Simulation summary

In experiments on C7H7NO3S (P-1), a = 6.152, b = 7.855, c = 7.994 Å (single crystal, 120 K, single-crystal X-ray diffraction, on the paper's own axes). When C7H7NO3S (#2) (at 4 GPa) is calculated with r2SCAN+D3(BJ), the lattice constant a is 5.822 Å, the lattice constant b is 7.155 Å, the lattice constant c is 7.623 Å, the density is 1.956 g/cm³, the mean distance to the nearest neighbour is 1.178 Å and the shortest distance from N to its first shell of neighbours is 1.223 Å.

We ran CHGNet 0.3.0 (machine-learned potential) on Ni3Fe (#139) (on the lattice of Ni3Al) and found that its shear modulus (Hill average) is 38.71 GPa, its Young's modulus (Hill average) is 105.8 GPa, its elastic constant C11 is 157.8 GPa, its elastic constant C12 is 118.6 GPa, its elastic constant C13 is 119.9 GPa and its elastic constant C33 is 156.2 GPa.

We ran DFT-PBEsol on TiGe (#123) and found that its density of states within about 0.2 eV of the Fermi level is 0.593 states/eV per atom and its mean Fermi velocity is 4.273 10⁵ m/s.

When CaGa2Bi2 (#194) is calculated with DFT-PBEsol, the lowest optical phonon at the zone centre (negative if imaginary) is 27.37 cm⁻¹.

We ran DFT-PBEsol on RuMn2Al3 (#123) and found that its density is 6.302 g/cm³, its mean distance to the nearest neighbour is 2.537 Å, its lattice constant a is 2.933 Å, its lattice constant c is 8.943 Å and its mean distance from the Mn site to its 14 nearest neighbours is 2.728 Å.

We ran OFR2 on NiRhPdGa (#216) and found that its volume is 13.0 Å³/atom.

When TaNbMn2Cr2 (#44) is calculated with PET-OMat-S (machine-learned potential), the formation energy is -0.15 eV/atom.

When Ge2S2SeTe (Pm) is calculated with HSE06+D3(BJ) (remark: doubtful: it includes the strain energy of another functional's geometry), the formation energy is -0.15 eV/atom.

We ran PET-MAD-S 1.6+D3(BJ) (machine-learned potential) on Hf2TiS4Se2 (#156) and found that its shear modulus (Hill average) is 25.81 GPa, its Young's modulus (Hill average) is 63.09 GPa, its elastic constant C11 is 130.1 GPa, its elastic constant C12 is 24.78 GPa, its elastic constant C13 is 9.61 GPa and its elastic constant C33 is 43.34 GPa.

We ran DFT (r2SCAN) on Ni5SnSb (P4/mmm) and found that its formation energy is -0.10 eV/atom.

We ran MS0 on Mg2BeZn2Te5 (#119) (-1.6% uniaxial strain along [110]) and found that its volume is 29.1 Å³/atom.

We ran PBEsol+DMFT on Fe2Pd3Ni3 (#47) and found that its largest lasting moment of a d shell in the paramagnet is 2.793 μB and its largest instantaneous moment of a d shell is 2.938 μB.

We ran SevenNet-0 (machine-learned potential) on NaMnAsO4 (#82) and found that its shear modulus (Hill average) is 15.38 GPa, its Young's modulus (Hill average) is 40.31 GPa, its elastic constant C11 is 52.31 GPa, its elastic constant C12 is 25.96 GPa, its elastic constant C13 is 28.92 GPa and its elastic constant C33 is 47.22 GPa.

When Rb2ZnSnTe4 (#121) is calculated with sX-LDA, the mean electron effective mass is 0.36 m_e.

Measurements on unstrained UAsTe (I4/mmm) find an ordered moment of 1.29 μB (for U, neutron diffraction). When UAsTe (#129) (+4.5% biaxial strain in the (001) plane) is calculated with DFT-PBEsol, the density of states within about 0.2 eV of the Fermi level is 2.874 states/eV per atom, the spin polarisation near the Fermi level is 88.62 %, the largest spin moment on one atom is 1.982 μB, the energy relative to the unstrained cell is 32.45 meV/atom and the mean in-plane stress, positive in tension is 4.846 GPa.

We ran DFT-PBEsol on PbCdSnS3 (P3m1) and found that its elastic constant C13 is 52.64 GPa, its elastic constant C33 is 92.52 GPa, its elastic constant C44 is 32.40 GPa, its Poisson's ratio (Hill average) is 0.326, its longitudinal speed of sound in a polycrystal is 4.000 km/s and its transverse speed of sound in a polycrystal is 2.031 km/s.

When Sr3IrO6 (#225) is calculated with DFT (r2SCAN), the density is 5.997 g/cm³, the mean distance to the nearest neighbour is 2.176 Å, the lattice constant a is 8.483 Å and the mean distance from the Sr site to its first shell of neighbours is 2.869 Å.

We ran DFT-PBEsol on Lu2Ge2O5 (#164) (on the lattice of Sc2Ge2O5) (remark: doubtful) and found that its mean electron effective mass is 0.36 m_e.

When In3GaAsSb3 (R3m) (+1.6% biaxial strain in the (10-10) plane) is calculated with PET-OMat-S (machine-learned potential), the energy relative to the unstrained cell is 3.722 meV/atom and the mean in-plane stress, positive in tension is 1.143 GPa.

When TiMnGaC (P-6m2) is calculated with DFT-PBEsol, the net magnetic moment is 0.23 μB/atom.

We ran PET-OMat-S (machine-learned potential) on TaAlCo3Ni (R3m) (remark: without LO-TO splitting) and found that its highest zone-center phonon frequency is 403 cm-1.

When AlSeF (C2/m) is calculated with rev-vdW-DF2, the calculated band gap is 3.04 eV.

When Tl2TeCl4Br2 (#139) is calculated with GLLB-SC, the mean electron effective mass is 0.65 m_e.

We ran SCAN on Au2Sn (#225) and found that its calculated band gap is 0.00 eV.